Computed values

Task: estimate the DFT (PBEsol) result for β-rubidium silanide.
Answer: formation energy -0.16 eV per atom

Task: estimate the r2SCAN meta-GGA result for NbAgAu [P63/mmc] (remark: without LO-TO splitting).
Answer: highest zone-center phonon frequency 203 cm⁻¹

Q: What does WC give for ordered Ta0.75Nb0.25 [Cmcm]?
A: The density of states within about 0.2 eV of the Fermi level is 1.353 states/eV per atom.

Q: What does DFT (PBEsol) give for ZnIrSc2 [Fm-3m]?
A: The density of states within about 0.2 eV of the Fermi level is 0.553 states/eV per atom, the mean Fermi velocity is 5.117 10⁵ m/s, the Drude plasma energy (mean over directions) is 4.859 eV and the resistivity times mean free path, ρλ (mean over directions) is 11.17 10⁻¹⁶ Ω m².

Q: What does rVV10 give for Sn2ZrS2Se4 [P3m1]?
A: The bulk modulus is 36 GPa.

Task: estimate the r2SCAN meta-GGA result for VYB4 [P6/mmm].
Answer: lattice constant a 3.086 Å, lattice constant c 7.024 Å, density 5.249 g/cm³ and mean distance to the nearest neighbour 2.024 Å

Q: What does r2SCAN meta-GGA give for B2NP [P-4m2]?
A: The computed smallest direct gap is 0.702 eV.

Task: estimate the HSE06 hybrid DFT result for NiCo3Rh2 [C2/m] (-1% uniaxial strain parallel to [001]).
Answer: computed band gap 0.00 eV

Q: What does PET-OMat-S (machine-learned potential) give for Ag2PtPd3S6 [P-3m1]?
A: The lowest optical phonon at the zone centre (negative if imaginary) is 56.94 cm⁻¹.

When K2PdF6 (P-3m1) is measured, the formation enthalpy is -2040 kJ/mol (at 298 K, by solution calorimetry).
Task: estimate the SevenNet-l3i5 (machine-learned potential) result for K2PdF6 (potassium hexafluoropalladate(IV)) [P-3m1].
Answer: formation energy -2.14 eV per atom

Q: What does HSE06+D3 give for AuPS2 [Cm] (+1.6% uniaxial strain parallel to [001]) (remark: without LO-TO splitting)?
A: The highest zone-center phonon frequency is 694 cm⁻¹.

Q: What does HSE06 hybrid DFT give for GaIn3Ca2Te8 [Pm] (+3.6% equibiaxial strain in (010))?
A: The computed smallest direct gap is 1.744 eV, the energy relative to the unstrained cell is 15.33 meV/atom and the mean in-plane stress, positive in tension is 1.839 GPa.

Q: What does r2SCAN+D3(BJ) give for ordered Hf0.5Zr0.5S2 [P2/m]?
A: The density is 4.830 g/cm³, the mean distance to the nearest neighbour is 2.544 Å, the lattice constant a is 6.325 Å, the lattice constant b is 3.653 Å, the lattice constant c is 12.03 Å and the β of the conventional cell is 100.1 °.

Q: What does r2SCAN meta-GGA give for AgCuGa2 [I4/mmm]?
A: The computed band gap is 0.00 eV.

Task: estimate the DFT (PBEsol) result for BaSrZn2O4 [Pmn21].
Answer: mean electron effective mass 0.32 electron masses

Q: What does PET-OMat-S (machine-learned potential) give for Cu3Ru2Mo3 [P-4m2]?
A: The lowest optical phonon at the zone centre (negative if imaginary) is 100.9 cm⁻¹.

Task: estimate the DFT (PBEsol) result for PtSrO3 [Cmcm] (remark: without LO-TO splitting).
Answer: highest zone-center phonon frequency 621 cm⁻¹

In experiments on unstrained MoP (P-6m2), the volume is 14.35 Å³/atom (diffraction).
Q: What does HISS give for hexagonal molybdenum phosphide (+1% equibiaxial strain in (11-20))?
A: The volume is 14.1 Å³ per atom.

Q: What does SCAN+rVV10 give for CdK2Cs2P2 [R-3m]?
A: The volume is 40.0 Å³ per atom.

Task: estimate the PET-OMAD-S (machine-learned potential) result for GaAl2As3 [R3].
Answer: formation energy -0.38 eV per atom

Q: What does Stillinger-Weber (force field) give for Zn3Cd2S3Se2 [R3m] (remark: without LO-TO splitting)?
A: The highest zone-center phonon frequency is 446 cm⁻¹.

Task: estimate the HSE06 hybrid DFT result for YAgMgCa [F-43m] (+3.6% uniaxial strain parallel to [110]).
Answer: computed band gap 0.00 eV

Q: What does SevenNet-0 (machine-learned potential) give for Zn2Mg3Se2Te3 [Imm2]?
A: The lowest optical phonon at the zone centre (negative if imaginary) is 36.89 cm⁻¹.

Q: What does HSE06 hybrid DFT give for ordered Rb0.8K0.2H [R-3m]?
A: The computed smallest direct gap is 3.977 eV.

Task: estimate the PBEsol+D3 result for CuSiSO2 [Pmc2_1] (remark: doubtful: the run may have ended in a false, metastable or unconverged electronic or spin state).
Answer: net magnetic moment 0.00 μB per atom

Task: estimate the optPBE-vdW result for GaNiMo [I4mm].
Answer: formation energy -0.12 eV per atom

Q: What does HSE06 hybrid DFT give for AuRb4HCl2 [P2/m] (at the lattice parameters of Cs4AuHCl2)?
A: The lowest optical phonon at the zone centre (negative if imaginary) is -49.19 cm⁻¹.

Task: estimate the MACE-MPA-0+D3(BJ) (machine-learned potential) result for K3RbGe2As4 [Cm] (+2% uniaxial strain along [100], other dimensions held).
Answer: energy relative to the unstrained cell 1.828 meV/atom and uniaxial stress, positive in tension 0.927 GPa

Task: estimate the r2SCAN meta-GGA result for GaAlP2O8 [Cm] (remark: without LO-TO splitting).
Answer: highest zone-center phonon frequency 1211 cm⁻¹

Task: estimate the MACE-MPA-0 (machine-learned potential) result for Li4S3OH4 [Pm].
Answer: formation energy -1.00 eV per atom

Task: estimate the rVV10 result for ordered Sr0.5Ca1.5P [R-3m].
Answer: elastic constant C33 23.85 GPa, elastic constant C44 4.89 GPa, highest zone-centre vibration of the computed cell 280.9 cm⁻¹, energy of mixing from Sr2P and Ca2P in the R-3m structure 1.732 meV/atom, Poisson's ratio (Hill average) 0.277 and longitudinal speed of sound in a polycrystal 4.038 km/s

Q: What does DFT-LDA give for Rh2Pd3 [I4/mmm]?
A: The density of states within about 0.2 eV of the Fermi level is 1.885 states/eV per atom.